Calculated properties

Task: estimate the PBEsol result for Li3YBi2 (space group P-3m1).
Answer: volume 21.9 Å³/atom

Task: estimate the PBEsol result for PrCuO3 (space group R-3c).
Answer: lattice constant a 5.485 Å, lattice constant c 12.73 Å, density 7.585 g/cm³ and mean distance to the nearest neighbour 2.025 Å

Task: estimate the r²SCAN result for Cr7Ga3 (space group C2/m) (remark: doubtful).
Answer: net moment 0.29 μB/atom

Task: estimate the vdW-DF2 result for Ga2TeSe (space group P-6m2).
Answer: energy of formation -0.46 eV/atom

Q: What does r²SCAN give for Nb8Sn3AuC4 (space group Imm2)?
A: The longest distance from C to its first shell of neighbours is 2.209 Å.

Task: estimate the LDA result for C10H6P4O4 (space group Fmmm) (remark: doubtful: it includes the strain energy of another functional's geometry).
Answer: energy of formation -0.19 eV/atom

Q: What does optPBE-vdW give for WTiMo2Te8 (space group Imm2) (remark: doubtful: it includes the strain energy of another functional's geometry)?
A: The energy of formation is -0.25 eV/atom.

Q: What does PBEsol give for CdHgZn2S4 (space group Pm)?
A: The density is 5.407 g/cm³, the mean distance to the nearest neighbour is 2.369 Å, the lattice constant a is 5.604 Å, the lattice constant b is 3.937 Å, the lattice constant c is 7.964 Å and the β of the conventional cell is 90.08 °.

Q: What does LDA+U give for wolframite-type ferrous tungstate (+0.75% (001) biaxial strain)?
A: The largest spin moment on one atom is 3.584 μB.
When FeWO4 (P2/c) is measured, the ordered moment is 4.75 μB (for Fe, at 30 K, by neutron diffraction, on a powder).

Task: estimate the r²SCAN+D3(BJ) result for C6H12AgN2O8 (space group P-1) (pressure: 8 GPa).
Answer: calculated band gap 0.00 eV

Task: estimate the r²SCAN result for MnPt5Ga4 (space group P4/mmm) (remark: without LO-TO splitting).
Answer: top optical phonon 243 cm-1

Q: What does BEEF-vdW give for TaMoTe4 (space group Amm2)?
A: The energy of formation is -0.25 eV/atom.